First-principles data

When Cu8PtNi3Co2 (space group C2) is calculated with DFT-PBEsol, the volume per atom is 11.3 Å3/atom.
When CuFe3Sb4Te4 (space group Pm) is calculated with HISS (remark: not the ground state; doubtful), the volume per atom is 29.6 Å3/atom.
When Cu2Cr2SbS6 (space group C2/m) is calculated with r2SCAN+rVV10, the volume per atom is 21.0 Å3/atom.
When Ti3N4 (space group Pnma) is calculated with PET-OMAD-S+D3(BJ) (machine-learned potential), the volume per atom is 9.5 Å3/atom.
When TiRb2Br4I2 (space group C2/m) is calculated with PET-OMAD-S (machine-learned potential), the volume per atom is 34.2 Å3/atom.
We ran DFT-r2SCAN on Sr8S2Te5Se (space group Immm) and found that its volume per atom is 34.5 Å3/atom.
We ran HSE03 on ordered K2.5Li0.5Sb0.5As0.5 (space group R3m) and found that its volume per atom is 35.6 Å3/atom.
Experiment gives MgTe (P63mc) a volume of 32.42 Å³/atom (diffraction). When MgTe (space group Pmmn) is calculated with DFT-r2SCAN, the volume per atom is 36.1 Å3/atom.
We ran r2SCAN+D3(BJ) on HfTiS2Se2 (space group P2/m) and found that its volume per atom is 22.1 Å3/atom.
When MgIn6Sn2 (space group P-3m1) is calculated with DFT-r2SCAN, the volume per atom is 26.5 Å3/atom.
We ran DFT-PBEsol on MoSi2-type Al2Os and found that its volume per atom is 13.8 Å3/atom.
When β-Ge3N4 (space group P63/m) is calculated with DFT-r2SCAN, the volume per atom is 12.4 Å3/atom.